Calculated properties

ZnTe; LAK; formation energy: -0.61 eV per atom [experimental value: formation enthalpy = -30 kcal/mol, or -0.65 eV/atom (298 K)]
orthorhombic BaV2O5(SeO3) [Pnma]; revPBE (remark: it relaxed far from the starting structure); formation energy: -2.03 eV per atom
α-NiS; PBE0; formation energy: -0.80 eV per atom [experimental value: formation enthalpy = -92.8 kJ/mol (NiAs type, 298 K)]
inverse spinel MgIn2S4 [Imma]; optB86b-vdW; formation energy: -0.89 eV per atom
antifluorite Mg2Ge; rev-vdW-DF2; formation energy: -0.31 eV per atom [experimental value: formation enthalpy = -115 kJ/mol]
BaYb2CuO5 [Pnma]; r²SCAN+rVV10; formation energy: -2.84 eV per atom
hexagonal Laves phase LaOs2; revPBE; formation energy: -0.04 eV per atom
hexagonal perovskite Ba5Nb4O15; r²SCAN0; formation energy: -3.24 eV per atom
orthorhombic GeS [Pnma]; PET-OMat (a learned potential that was trained on PBE), at its own relaxed structure and not DFT's; formation energy: -0.25 eV per atom [experimental value: formation enthalpy = -17 kcal/mol (298 K)]
orthorhombic PrLuSe3 [Cmcm]; HSE06 hybrid DFT; formation energy: -2.11 eV per atom
tetragonal RbPb2Br5 [I4/mcm]; HSE06 hybrid DFT; formation energy: -1.25 eV per atom
hexagonal YInO3 [P6_3cm]; HSE06 hybrid DFT; formation energy: -2.67 eV per atom
penroseite (NiSe2); PBE0; formation energy: -0.55 eV per atom [experimental value: formation enthalpy = -115.5 kJ/mol (298.15 K, direct reaction calorimetry)]
monoclinic MnB4 [P2_1/c]; revPBE; formation energy: -0.28 eV per atom
B2 HfRh; optB88-vdW; formation energy: -0.86 eV per atom [experimental value: formation enthalpy = -191.6 kJ/mol (experimental value quoted from Topor and Kleppa)]
Lu5Ge3 [P63/mcm]; OFR2; formation energy: -0.84 eV per atom [experimental value: formation enthalpy = -745 kJ/mol (give or take 0.023, at 298 K)]
orthorhombic LaTe3 [Cmcm]; vdW-DF-cx; formation energy: -1.11 eV per atom
spinel CoCr2O4; revPBE+D3 (remark: D3 may have made this false); formation energy: -1.57 eV per atom [experimental value: formation enthalpy = -1430 kJ/mol (298 K, thermochemical tables)]
orthorhombic Li2GeO3 [Cmc2_1]; RPBE; formation energy: -1.85 eV per atom
tetragonal FeGa3 [P4_2/mnm]; revPBE; formation energy: -0.21 eV per atom [experimental value: formation enthalpy = -99.2 kJ/mol (powder, 298 K, direct synthesis calorimetry)]
monoclinic CuCd(SeO3)2 [P2_1/c]; BLYP (remark: it relaxed far from the starting structure); formation energy: -0.84 eV per atom
V2CAs MAX phase; revPBE+D3; formation energy: -0.63 eV per atom
orthorhombic CoB [Pnma]; HSEsol; formation energy: -0.13 eV per atom
monoclinic KInS2 [C2/c]; r²SCANh; formation energy: -1.19 eV per atom